crystal; space group; case; measured; theory; remark; result
B2 MnV; -; face: (1 0 0); -; r2SCAN+rVV10; -; "average surface energy of the equilibrium crystal shape 2.62 J/m2; percentage area of the main crystallographic form in the equilibrium habit 50 %; flatness of the crystal's equilibrium form 1; elongation of the equilibrium morphology 1; Wulff crystal sphericity 0.96; E_f of a 5 nm nanoparticle 0.030 eV per atom"
orthorhombic GeS; -; (100) surface plane; "GeS (Pnma): electron affinity 4.11 eV (photoemission ionisation energy minus band gap); GeS (orthorhombic layered, Pnma): ionisation energy 5.74 eV (XPS)"; HSE06, with the vacuum from r2SCAN+rVV10; -; "IP_HSE06 5.19 eV; HSE06 electron affinity of the most stable surface 3.42 eV"
monoclinic MoNa2O4; C2/m; -; MoNa2O4 (Fd-3m): formation enthalpy -364 kcal/mol (298 K); DFT (PBEsol); -; formation energy from the elements -2.04 eV per atom
cubic Sc2O3; -; -; -; DFT (r2SCAN); -; "ionisation energy of a hydrogen-like donor 98.16 meV; orbit radius of a donor electron in the hydrogenic model 4.7 Å; static relative permittivity εr screening a point charge 15.6"
trigonal UBi2O6; P-3m1; -; -; DFT (r2SCAN); -; net magnetic moment μ 0.00 μB per atom
rhombohedral Ac3SbS3; R3c; -; -; r2SCAN+rVV10; -; V/N 28.7 Å^3/atom
tetragonal Pb2Rb3F11; I4/mmm; -; -; DFT (r2SCAN); -; "density 4.55 g cm⁻³; formation energy with respect to competing phases 35 meV/atom; cohesive energy (E_coh) 3.62 eV per atom"
orthorhombic InLuBaSe4; Pnma; -; -; r2SCAN+rVV10; -; "density 6.50 g cm⁻³; cohesive energy (E_coh) 4.62 eV per atom"
cubic Ni20Nb3B6; Fm-3m; -; -; DFT (r2SCAN); -; V/N 10.0 Å^3/atom
Y3PtTeI2; R3m; -; -; r2SCAN+rVV10; -; net magnetic moment μ 0.00 μB per atom
Sc3AgO; Pm-3m; (110) surface; -; DFT (r2SCAN); -; work function 2.84 eV
hexagonal boron nitride with substitutional carbon at sites B(1,-1), B(1,1), N(0,0) and N(1,0); -; -; -; PBE; -; "ZPL 1.955 eV; Huang–Rhys vibronic coupling parameter S 2.60; excited-to-ground-state difference in static dipole moment (Δμ) 15.4 D; ΔE (ground state → triplet) 1.54 eV"
H3CO–Si(O)(O)–Si–CH3 dimers at +1% strain; -; -; -; DFT (PBE); -; "strain plus steric repulsion energy 0.75 eV per dimer; ionization energy 3.68 eV"
monoclinic YNa3Br6; C2/m; -; -; r2SCAN+rVV10; -; formation energy from the elements -1.92 eV per atom
monoclinic Cd2SO6H2; C2/c; -; -; DFT (r2SCAN); -; V/N 11.8 Å^3/atom
trigonal AlEuGeH; P3m1; -; -; DFT (r2SCAN); the magnetic order is undecided; net magnetic moment μ 1.75 μB per atom
orthorhombic MgNa2Cl4; Pbam; -; -; DFT (r2SCAN); -; "stabilisation energy of the self-trapped hole relative to the delocalised hole 1.01 eV; depth of the in-gap state of the self-trapped hole 2.95 eV"
tetragonal IrTbSi3; I4mm; (100) surface plane; -; DFT (r2SCAN); -; surface energy 1.33 J/m2
Pb2WO5; C2/m; -; -; DFT (r2SCAN); -; "density 7.98 g cm⁻³; cohesive energy (E_coh) 5.35 eV per atom"
tetragonal Ru2BaSb2; I4/mmm; -; -; r2SCAN+rVV10; -; net magnetic moment μ 0.00 μB per atom
cubic Pd2YLi; Fm-3m; (211) surface plane; -; DFT (r2SCAN); -; work function 3.31 eV
tetragonal Al2Pt2Ba; P4/nmm; -; -; DFT (r2SCAN); -; "density 9.18 g cm⁻³; formation energy with respect to competing phases 63 meV/atom; cohesive energy (E_coh) 5.08 eV per atom; density of states at the Fermi level 0.51 per eV per atom"
Sb in Au at 115 °C and −1 GPa; -; -; -; PBEsol barriers and modes in the five-frequency model; positive pressure is hydrostatic tension; log10 of the solute diffusion coefficient in cm²/s -17.79
20 µm of 4H-BAs, doped to 3.7e15 cm⁻³; -; -; -; DFT (PBEsol); -; energy relative to the phase-separated binaries 2.0 meV/atom